1. SiC [I2_12_12_1]: DFT-PBEsol volume per atom 10.8 Å3/atom; vs measured: SiC (R3m): volume 10.33 Å³/atom (diffraction)
2. RuPt2Al4 [R-3m], -1% uniaxial strain along [0001]: HSE12s+SOC volume per atom 14.8 Å3/atom